Calculated properties

InBN2 in R3m | HSE06 | V/N 10 Å³/atom
ZrSn3Se8 in P-3m1 | HSE06+D3 | V/N 27 Å³/atom
Pt2AgIn4 in R-3m | BEEF-vdW | V/N 24 Å³/atom
FeCoPdNi in P2/m | SevenNet-l3i5 (machine-learned potential) | V/N 12 Å³/atom
Ba2AlSnAs in P2_1/m | GAM | V/N 38 Å³/atom
KAuSe in Cmcm | LDA (remark: doubtful: it relaxed to a cell whose proportions differ from the given one's by over 8%) | V/N 27 Å³/atom [lab value: volume = 29.27 Å³/atom (diffraction)]
Xe in Fm-3m | LDA | V/N 50 Å³/atom
PtZn8 in I4/mmm | MACE-MPA-0 (machine-learned potential) | V/N 15 Å³/atom